First-principles data

NaAg3HfS4 (space group P-43m), neutral Ag-on-S antisite, 36-atom cell; AM05; net μ_spin per cell: 1 Bohr magnetons; highest spin magnetic moment among all atomic sites: 0.242 Bohr magnetons
Na2LiCoH6 (space group Fm-3m), (110) surface, 7.4 Å film; DFT (LDA); E_vac − E_VBM: 4.32 eV
stannite-type Cu2HgSiTe4, manganese-on-silicon substitution (Mn_Si), 1 of 4 replaced; DFT (r2SCAN); lattice constant a: 6.150 Å; lattice parameter c: 11.91 Å; ⟨d⟩ from the doped site to its 4 NNs: 2.641 Å; ΔV_atom/V_atom: 0.484 %
LaAg6Al6 (space group C2/m, no. 12), neutral boron in an interstitial position (B_i), 26-atom cell, chemical potentials of the pure elements; hybrid DFT (HSE06) (remark: doubtful: it includes the strain energy of another functional's geometry); defect formation energy: 1.82 eV
ordered In0.5Ga0.5As0.5Sb0.5 (space group P222_1, no. 17), (110) face, 4.3 Å thick film; hybrid DFT (HSE06) (remark: doubtful: it includes the strain energy of another functional's geometry); surface energy σ: 0.37 J m-2
TaMoSe3Te (space group Pmm2, no. 25); OFR2 (remark: doubtful: it includes the strain energy of another functional's geometry); enthalpy of formation: -0.66 eV atom⁻¹
NaSr2RuO6 (space group P21/c), neutral O vacancy (site 2 of 3), 40-atom cell; DFT (r2SCAN); largest displacement magnitude among host-lattice atoms: 1.129 Å
FeIr2Pd (space group R-3m), (11-20) surface, 4.0 Å film; vdW-DF; electronic DOS in a window of about ±0.2 eV centered on the Fermi energy: 1.145 states/eV per atom; spin polarization near the Fermi level: 3.51 %; highest spin magnetic moment among all atomic sites: 2.793 Bohr magnetons
HfZrNbN3 (space group P-6m2, no. 187); DFT (r2SCAN); electronic DOS in a window of about ±0.4 eV centered on the Fermi energy: 0.226 states/eV per atom
SrPbCa2Zn2S6 (space group Amm2, no. 38); TASK (remark: doubtful); hole effective mass (harmonic mean over directions): 1.452 mₑ
Sc4AgZn5 (space group P4/mmm, no. 123), (110) face, 9.3 Å thick film; DFT (r2SCAN); WF: 3.86 eV
orthorhombic MgSiN2 (space group Pna21), Y substituting for Mg, 1 in 8; DFT (r2SCAN); ΔE_sub: 2.00 eV
rock-salt quicklime; hybrid DFT (HSE06); calculated largest energy gap near the Fermi level: 5.324 eV; calculated energy separation between the highest filled and lowest empty states: 5.324 eV [experiment: optical gap = 6.9 eV (at an unstated temperature)]
Sc3Zr (space group P-6m2, no. 187), (11-20) face, 8.1 Å thick film; DFT (r2SCAN); average distance from each atom to its closest neighbor: 3.072 Å; vertical distance between the film's topmost and bottommost nuclei: 6.564 Å; minimum atomic pair distance r_min: 3.005 Å
FeIrPt6 (space group I4/mmm), (100) surface, 3.9 Å film; hybrid DFT (HSE06); total magnetic moment per atom: 0.58 μB per atom
Pd3Au2AgSn6 (space group C2/m), Ga substituting for Sn (next to 2 Ag, 1 Au and 3 Pd), 1 in 18; DFT (r2SCAN); electronic DOS in a window of about ±0.4 eV centered on the Fermi energy: 0.334 states/eV per atom